First-principles data

formula & symmetry & case & expt. & theory & remark & calculated band-gap energy [eV] \\
\hline
Ag$_2$ClI & P3m1 & +1.5% strain along the [11$\bar{2}$0] axis, no transverse cell relaxation & - & DFT-HSE06 & - & 1.7 \\
Na2ScCrSe4 & P2/m & spins up-up-down & - & DFT-HSE06 & - & 1.6 \\
Mg$_2$Pb$_3$GeSn$_2$Te$_8$ & C2/m & - & - & vdW-DF2 & - & 0.3 \\
Sc4ZrN5 & I4/m & +1% biaxial strain in the (100) plane, other dimensions held & - & DFT-HSE06 & - & 0.0 \\
Pb$_5$SnS$_5$Se & P3m1 & - & - & DFT-HSE06 & - & 0.5 \\
RhSnTe & P2$_1$/c & biaxially strained by +3% in the (010) plane, cell otherwise fixed & - & DFT-r2SCAN & - & 0.2 \\
Al3B5N5As3 & P3m1 & on the lattice of Al3B5N5P3 & - & SCAN+rVV10 & - & 0.0 \\
Ga$_8$TeSe$_4$S$_3$ & P3m1 & -2.4% (0001) biaxial strain & - & rev-vdW-DF2 & doubtful: the gap is so narrow that the bands may be crossed or inverted & 0.1 \\
rock-salt thallium(I) chloride & - & -2% (110) biaxial strain & unstrained TlCl (Pm-3m): band gap 3.2 eV (single crystal, luminescence excitation spectra) & QSGW & - & 3.9 \\
gurimite (barium orthovanadate) & - & +1% (0001) biaxial strain & unstrained Ba3V2O8 (R-3m): band gap 3.8 eV (powder, diffuse reflectance) & GW (G₀W₀@r2SCAN) & - & 6.2 \\
Nb$_2$VNi & Ama2 & under uniaxial strain of -0.8% in the [010] direction & - & HSEsol+SOC & - & 0.0 \\
SrPtF6 & Fm-3m & +1.5% biaxial strain in the (001) plane & - & DSH & - & 9.3 \\
C8H8OS2 & P-1 & +1.5% biaxial strain in the (001) plane, other dimensions held & - & HSE06+D3(BJ) & - & 2.8 \\
PbSnBi$_2$ & Fm$\bar{3}$m & - & - & N12-SX & - & 0.0 \\
Cu$_3$AgZn$_2$Si$_2$Se$_8$ & C2 & - & - & DFT-HSE06 & - & 1.5 \\
BaLaAlO$_4$ & I4mm & in the BaLaFeO$_4$ lattice & - & DFT-HSE06 & - & 4.6 \\